| formula | space group | system | expt. | theory | cell volume per atom [Å^3/atom] |
|---|---|---|---|---|---|
| Ba2ZrSnO6 | P4/mmm | - | - | SevenNet-0 (machine-learned potential) | 15.0 |
| zinc-blende Si0.5Ge0.5 | - | - | - | GFN1-xTB (tight binding) | 23.1 |
| Ga2NP | P3m1 | P3m1 order with 38% unlike pairs | - | PET-OMat-S (machine-learned potential) | 16.1 |
| ordered MoS0.25Se1.75 | Cm | - | - | PET-OMAD-S+D3(BJ) (machine-learned potential) | 18.4 |
| half-Heusler LaPtBi | F-43m | - | - | PET-OMat-S (machine-learned potential) | 28.2 |
| SiPbN2F2 | Cmmm | - | - | CHGNet 0.3.0 (machine-learned potential) | 12.4 |
| ZrPtSi2 | Pmn21 | -1.5% biaxial strain in the (001) plane | - | LDA | 15.0 |
| AlGaSe2Te | R3m | - | - | PBE+D3(BJ) | 22.8 |
| Bi6TeSe5 | P3m1 | -1.5% biaxial strain in the (0001) plane | - | PBE+D3 | 30.4 |
| Cd6S3SeTe2 | P3m1 | +3% biaxial strain in the (11-20) plane | - | LDA | 28.2 |
| cinnabar-type CdTe | P3121 | +0.75% biaxial strain in the (0001) plane | unstrained CdTe (F-43m): volume 34.01 Å³/atom (diffraction) | MACE-MPA-0 (machine-learned potential) | 32.4 |
| ordered Hg0.5Zn0.5S | P63mc | +2.4% uniaxial strain along [11-20] | - | PBEsol | 22.3 |
| Ti2NbTa2C5 | R3m | - | - | MACE-MPA-0 (machine-learned potential) | 10.8 |
| ordered Sn0.5Si0.5O2 | Cmmm | - | - | MACE-MPA-0+D3(BJ) (machine-learned potential) | 10.1 |
| RbAgF3 | Pm-3m | started as Pm-3m | RbAgF3 (I4/mcm): volume 16.94 Å³/atom (diffraction) | r²SCAN | 16.5 |
| Fe4Co3 | R3 | at 2.5 GPa | - | MEAM (force field) | 11.4 |